Within DFT-PBEsol, Ba2Sr2Zn [I4/mmm, tetragonal] is found to have a density of states N(E) averaged over approximately E_F ± 0.4 eV of 1.177 states/eV per atom, a shear modulus (VRH average) of 9.55 GPa, an E_Hill of 23.50 GPa, an elastic stiffness constant C11 of 32.28 GPa, an elastic stiffness constant C12 of 4.62 GPa and an elastic stiffness constant C13 of 9.30 GPa.
As substituting for Se (site 2 of 4) in In5Ga3Te4Se4 [P3m1] (1 in 12) was studied in r²SCAN+D3(BJ)-ATM (remark: doubtful: the moment doesn't fit the electron count, so bands are partly filled on this k-mesh), where its computed E_LUMO − E_HOMO equals 0.000 eV.
When KF (NaCl structure, Fm-3m) is measured, the band gap is 11.0 eV (approximate value). Within GW (G0W0@HSE06), CsCl-type KF is found to have a computed largest spacing between adjacent energy levels near the Fermi level of 10.78 eV and a computed E_LUMO − E_HOMO of 10.78 eV.
Within TASK, Cs3KTe2Cl8I4 [P-4m2, tetragonal] is found to have a computed band gap of 2.39 eV.
Within DFT-r2SCAN, LiGaS2 [I-42d] is found to have a CBM effective mass of 0.37 m_0.
In the lab, bulk SrTe (Fm-3m) shows a smallest direct gap of 3.6 eV (optical spectroscopy). Within HISS+SOC, the (10-10) surface of SrTe [P63/mmc] (8.0 Å film) is found to have a computed band gap of 2.96 eV.
Within HISS, the (100) surface of Rh3Pt [I4/mmm, tetragonal] (9.5 Å film) is found to have a density of states N(E) averaged over approximately E_F ± 0.2 eV of 0.816 states/eV per atom.
Within HISS, the (100) surface of GaAl2As3 [Pmn21, orthorhombic] (6.0 Å film) is found to have an ionization potential (IP) of 5.97 eV.
Within DFT-r2SCAN, the (0001) surface of Cu2Sn3 [P63/mmc, hexagonal] (18.8 Å film) is found to have a density of states N(E) averaged over approximately E_F ± 0.2 eV of 0.339 states/eV per atom.
The (110) surface of In2AlP3 [Cmc21, orthorhombic] (11.9 Å film) was studied in DFT-r2SCAN, where its ionization potential (IP) equals 5.64 eV.
Within r²SCAN+SOC, a Pd atom occupying a Pt lattice site (next to 12 Pt) in MgPt7 [Fm-3m, cubic] (1 in 28) is found to have a density of states N(E) averaged over approximately E_F ± 0.4 eV of 0.947 states/eV per atom.
Within DFT-PBEsol, Fe5Co4Ge [C2/m, monoclinic] is found to have a net spin moment of 1.88 Bohr magnetons per atom.
V8Pd [I4/mmm, tetragonal] was studied in BEEF-vdW, where its density of states N(E) averaged over approximately E_F ± 0.4 eV equals 1.204 states/eV per atom.
The (100) surface of Sc6Zr2O [C2/m] (17.4 Å film) was studied in DFT (LDA) (remark: doubtful: it includes the strain energy of another functional's geometry), where its γ_surf equals 1.48 J m⁻².
An isolated sheet of Re2SSeTe2 [P-1, triclinic] (1 layer) was studied in rVV10, where its cleavage energy E_cl equals 0.44 J m⁻².
Ti7Mn2 [C2/m] was studied in r²SCAN+rVV10, where its atomic volume equals 15.3 Å3/atom.
A Pb atom occupying an Al lattice site in Ce3AlN [Pm-3m, cubic] (1 in 7) was studied in DFT-PBEsol, where its substitutional energy equals -0.81 eV.
Within HSE12s, a film with its surfaces parallel to the (10-10) planes of Hf2Si (about 12 Å thick, with Zr for the outermost Hf) is found to have a computed band gap of 0.00 eV.
A neutral La-site vacancy in LiLaGe2 [Pnma, orthorhombic] (32-atom cell) was studied in AM05, where its density of states N(E) averaged over approximately E_F ± 0.4 eV equals 0.266 states/eV per atom.
A film with its surfaces parallel to the (0001) planes of Co (about 15 Å thick, with Ni for the outermost Co) was studied in DFT-PBEsol, where its mean distance to the closest neighbouring atom equals 2.302 angstrom, its vertical distance between the top and bottom atoms equals 13.28 angstrom and its d_NN between a substituted site and the rest of the film equals 2.377 angstrom.
Within AM05, a Pb atom occupying a Ba lattice site in rhombohedral BaCN2 (1 in 12) is found to have a computed largest spacing between adjacent energy levels near the Fermi level of 2.563 eV and a computed E_LUMO − E_HOMO of 2.563 eV.
Within vdW-DF2, MgSnGe2O6 [R3, rhombohedral] is found to have an atomic volume of 14.2 Å3/atom.
Ti substituting for Mo in V3W3Mo [P-1] (1 in 4) was studied in DFT-HSE06 (remark: doubtful: it includes the strain energy of another functional's geometry), where its substitutional energy equals 0.61 eV.
CaIn2Bi2 [P63/mmc, hexagonal] was studied in DFT-r2SCAN, where its lattice parameter a equals 4.606 angstrom, its cell length c equals 18.70 angstrom, its crystallographic density D_x equals 6.646 g/cc, its mean distance to the closest neighbouring atom equals 2.971 angstrom and its shortest nearest-neighbor distance equals 2.812 angstrom.